Calculated properties

* Zr$_{2}$FeNi$_{6}$ [C2/m, no. 12]: DFT (r2SCAN) (remark: the magnetic order is undecided) maximum magnetic moment on an individual atom 2.75 Bohr magnetons, μ$_{0M}$ 0.40 T, modulus of the electron spin polarization P(E$_{F}$) 28 %, energy gain of the FM state over the most stable alternative spin configuration 1 meV per magnetic atom
* MnInAlS4 [Pnma]: DFT (r2SCAN) maximum magnetic moment on an individual atom 4.34 Bohr magnetons, μ$_{0M}$ 0.00 T, energy gain of the FM state over the most stable alternative spin configuration -13 meV per magnetic atom
* AlTi2V2N3 [P63/mmc]: DFT (r2SCAN) maximum magnetic moment on an individual atom 0.92 Bohr magnetons, μ$_{0M}$ 0.00 T, modulus of the electron spin polarization P(E$_{F}$) 0.00 %, energy gain of the FM state over the most stable alternative spin configuration -53 meV per magnetic atom
* Rb2PtSb [Cmcm]: r2SCAN+rVV10 (remark: the magnetic order is undecided) maximum magnetic moment on an individual atom 0.15 Bohr magnetons, μ$_{0M}$ 0.05 T, modulus of the electron spin polarization P(E$_{F}$) 40 %
* Sc$_{3}$Co$_{2}$Ga$_{9}$ [Immm, no. 71]: DFT (r2SCAN) maximum magnetic moment on an individual atom 0.96 Bohr magnetons, μ$_{0M}$ 0.00 T, modulus of the electron spin polarization P(E$_{F}$) 0.00 %, energy gain of the FM state over the most stable alternative spin configuration -24 meV per magnetic atom
* Cu3Au-type VPt$_{3}$: DFT (r2SCAN) maximum magnetic moment on an individual atom 1.69 Bohr magnetons, μ$_{0M}$ 0.27 T, modulus of the electron spin polarization P(E$_{F}$) 61 %, energy gain of the FM state over the most stable alternative spin configuration 43 meV per magnetic atom; vs lab value: saturation moment per atom = 0.025 μB (4.2 K, high-field magnetization to 150 kOe); VPt3 (phase not stated): ordered moment = 1 μB (for V, 1.7 K, atomically ordered)
* Y$_{2}$VO$_{5}$ [C2/c, no. 15]: r2SCAN+U (remark: the magnetic order is undecided) maximum magnetic moment on an individual atom 0.71 Bohr magnetons, μ$_{0M}$ 0.10 T, energy gain of the FM state over the most stable alternative spin configuration 0.0 meV per magnetic atom
* FeOCl (ferric oxychloride) [Pmmn, no. 59]: r2SCAN+U+rVV10 maximum magnetic moment on an individual atom 3.89 Bohr magnetons, μ$_{0M}$ 0.00 T, energy gain of the FM state over the most stable alternative spin configuration -112 meV per magnetic atom
* Fe$_{8}$Ga [I4/mmm, no. 139]: DFT (r2SCAN) maximum magnetic moment on an individual atom 2.78 Bohr magnetons, μ$_{0M}$ 2.26 T, modulus of the electron spin polarization P(E$_{F}$) 41 %, energy gain of the FM state over the most stable alternative spin configuration 219 meV per magnetic atom
* Ca$_{3}$Fe$_{2}$Zr$_{2}$SiO$_{12}$ [I4$_{1}$/acd, no. 142]: DFT (r2SCAN) maximum magnetic moment on an individual atom 3.67 Bohr magnetons, μ$_{0M}$ 0.00 T, energy gain of the FM state over the most stable alternative spin configuration -21 meV per magnetic atom
* Co$_{4}$Ga$_{3}$Ge [Im$\bar{3}$m, no. 229]: DFT (r2SCAN) (remark: the magnetic order is undecided) maximum magnetic moment on an individual atom 0.85 Bohr magnetons, μ$_{0M}$ 0.00 T, modulus of the electron spin polarization P(E$_{F}$) 0.00 %, energy gain of the FM state over the most stable alternative spin configuration -1 meV per magnetic atom
* Mn$_{3}$PdS$_{6}$ [C2/m, no. 12]: DFT (r2SCAN) (remark: the magnetic order is undecided) maximum magnetic moment on an individual atom 4.26 Bohr magnetons, μ$_{0M}$ 0.00 T, energy gain of the FM state over the most stable alternative spin configuration -76 meV per magnetic atom
* Co$_{2}$Ni$_{4}$Cu [R$\bar{3}$m, no. 166]: DFT (PBEsol) (remark: the magnetic order is undecided) maximum magnetic moment on an individual atom 1.69 Bohr magnetons, μ$_{0M}$ 0.90 T, modulus of the electron spin polarization P(E$_{F}$) 70 %, energy gain of the FM state over the most stable alternative spin configuration 2 meV per magnetic atom
* Sr4V4O11 [Cmmm]: DFT (r2SCAN) maximum magnetic moment on an individual atom 1.17 Bohr magnetons, μ$_{0M}$ 0.00 T, modulus of the electron spin polarization P(E$_{F}$) 0.00 %, energy gain of the FM state over the most stable alternative spin configuration -23 meV per magnetic atom
* K$_{2}$MnTe$_{2}$ [Ibam, no. 72]: DFT (r2SCAN) maximum magnetic moment on an individual atom 4.30 Bohr magnetons, μ$_{0M}$ 0.00 T, energy gain of the FM state over the most stable alternative spin configuration -123 meV per magnetic atom
* Fe$_{11}$Co$_{5}$ [P4/mmm, no. 123]: DFT (r2SCAN) maximum magnetic moment on an individual atom 2.92 Bohr magnetons, μ$_{0M}$ 2.47 T, modulus of the electron spin polarization P(E$_{F}$) 33 %
* NaNi(SO$_{4}$)F [C2/c, no. 15]: r2SCAN+U maximum magnetic moment on an individual atom 1.72 Bohr magnetons, μ$_{0M}$ 0.00 T, energy gain of the FM state over the most stable alternative spin configuration -10 meV per magnetic atom
* L11 NiCu [R$\bar{3}$m, no. 166]: DFT (r2SCAN) (remark: the magnetic order is undecided) maximum magnetic moment on an individual atom 0.45 Bohr magnetons, μ$_{0M}$ 0.00 T, modulus of the electron spin polarization P(E$_{F}$) 0.00 %, energy gain of the FM state over the most stable alternative spin configuration -3 meV per magnetic atom
* Mn$_{3}$Ru [P4/mmm, no. 123]: DFT (r2SCAN) maximum magnetic moment on an individual atom 3.69 Bohr magnetons, μ$_{0M}$ 0.86 T, modulus of the electron spin polarization P(E$_{F}$) 39 %, energy gain of the FM state over the most stable alternative spin configuration -369 meV per magnetic atom
* L12 FePd$_{3}$: DFT (r2SCAN) maximum magnetic moment on an individual atom 3.57 Bohr magnetons, μ$_{0M}$ 0.90 T, modulus of the electron spin polarization P(E$_{F}$) 48 %, energy gain of the FM state over the most stable alternative spin configuration 87 meV per magnetic atom; vs lab value: ordered moment = 2.73 μB (Cu3Au type, for Fe, 300 K, neutron diffraction and magnetization), saturation moment per atom = 1 μB (Cu3Au type, approximate value)
* Sc$_{3}$NbO [Pm$\bar{3}$m, no. 221]: DFT (r2SCAN) maximum magnetic moment on an individual atom 0.60 Bohr magnetons, μ$_{0M}$ 0.14 T, modulus of the electron spin polarization P(E$_{F}$) 45 %, energy gain of the FM state over the most stable alternative spin configuration 25 meV per magnetic atom
* Er$_{3}$Pt [Pnma, no. 62]: DFT (r2SCAN) (remark: 4f moments left out; the magnetic order is undecided) maximum magnetic moment on an individual atom 0.04 Bohr magnetons, μ$_{0M}$ 0.05 T, modulus of the electron spin polarization P(E$_{F}$) 17 %, energy gain of the FM state over the most stable alternative spin configuration 3 meV per magnetic atom
* Zr2Cd3 [I4/mmm]: DFT (r2SCAN) (remark: the magnetic order is undecided) maximum magnetic moment on an individual atom 0.51 Bohr magnetons, μ$_{0M}$ 0.16 T, modulus of the electron spin polarization P(E$_{F}$) 20 %, energy gain of the FM state over the most stable alternative spin configuration 1 meV per magnetic atom
* YMg$_{2}$In$_{3}$ [Immm, no. 71]: DFT (r2SCAN) (remark: the magnetic order is undecided) maximum magnetic moment on an individual atom 0.16 Bohr magnetons, μ$_{0M}$ 0.03 T, modulus of the electron spin polarization P(E$_{F}$) 18 %